Calculated properties

When AcBi3S6 (P21/m) is calculated with r2SCAN meta-GGA, the formation enthalpy is -0.97 eV atom⁻¹.
When the magnesium interstitial in PtAs (P-3m1) is calculated with r2SCAN meta-GGA, the single-atom magnesium binding energy in the host is 0.95 eV, the single-Mg insertion potential is 0.48 V, the ΔV_rel(Mg_i) is 9.4 Å³ and the difference in total cell magnetic moment (with minus without one interstitial Mg atom) is 0.00 μ_B.
We ran r2SCAN meta-GGA on Cs3OCl (Pnma) and found that its formation enthalpy is -1.59 eV atom⁻¹.
We ran r2SCAN meta-GGA on the (111) surface of FeAl6 (Cmcm) (no spin) and found that its vacuum work function is 4.31 eV.
We ran r²SCAN+rVV10 on Zn2La4O (I4/mmm) and found that its magnetic moment is 0.00 μ_B/atom.
We ran r2SCAN meta-GGA on Mg16Cr7AsN24 (Pm) and found that its density ρ is 3.42 g/cm^3, its ΔE vs. competing phases is 23 meV per atom and its cohesive energy is 4.36 eV atom⁻¹.
When inverse perovskite InDy3N is calculated with r2SCAN meta-GGA (remark: 4f moments left out), the magnetic moment is 0.00 μ_B/atom.
Experimentally, GaTe (C2/m) has a volume of 29.94 Å³/atom (diffraction). We ran r²SCAN+rVV10 on GaTe (I4/mcm) and found that its mean atomic volume is 27.7 Å³ per atom.
When Rh5Sc2SiB2 (P4/mbm) is calculated with r2SCAN meta-GGA, the density ρ is 8.44 g/cm^3, the ΔE vs. competing phases is -71 meV per atom, the cohesive energy is 6.20 eV atom⁻¹ and the density of states at the Fermi level is 0.20 per eV per atom.
We ran r²SCAN+rVV10 on KBa2As5 (Cmc21) and found that its bulk elastic modulus is 35 GPa.
When Li7FeTa8O24 (P1) is calculated with HSE06 hybrid DFT, the calculated E_gap is 1.03 eV.
When the (102) surface of BaAgTeF (P4/nmm) is calculated with r²SCAN+rVV10, the ionisation energy is 3.88 eV.
When CoLa8BaSi6O26 (P3) is calculated with r2SCAN meta-GGA, the bulk elastic modulus is 121 GPa.
When CaB2C6 (Fmm2) is calculated with r²SCAN+rVV10, the bulk elastic modulus is 141 GPa.
We ran r²SCAN+D4 on the VTe2I2 (101) surface (C2/m) and found that its surface energy γ is 0.15 J/m^2.
We ran rev-vdW-DF2 on PdTe4 (Pmna) and found that its density ρ is 7.29 g/cm^3, its ΔE vs. competing phases is 63 meV per atom and its density of states at the Fermi level is 0.43 per eV per atom.
We ran r²SCAN, against HSE06's band edges on the fluorine interstitial in triclinic CaSi2O5 and found that its energy separation between the deepest defect level and the nearest band edge is 2.29 eV and its acceptor energy level EA measured from the top of the valence band is 2.29 eV.
When the La12Y11GaO48 (001) surface (Cm) is calculated with r2SCAN meta-GGA, the surface energy γ is 0.76 J/m^2.
We ran r2SCAN meta-GGA on Mn3Ti2Si (P63/mmc) and found that its mean atomic volume is 13.5 Å³ per atom.
We ran r2SCAN meta-GGA on a neutral copper vacancy in Al2CuS4 (Fd-3m) and found that its net moment change per monovacancy (ΔM_vac) is 0.08 μ_B.
We ran r²SCAN+rVV10 on SnPbO2 (Pmmn) and found that its magnetic moment is 0.00 μ_B/atom.
We ran r2SCAN meta-GGA on the Ti3ON (11-26) surface (R3c) and found that its surface energy γ is 2.20 J/m^2.
When the In2CuNa2 (01-18) surface (R-3m) is calculated with r2SCAN meta-GGA, the vacuum work function is 2.95 eV.
When RbAgZrS3 (Cmc21) is calculated with r2SCAN meta-GGA, the mean atomic volume is 24.8 Å³ per atom.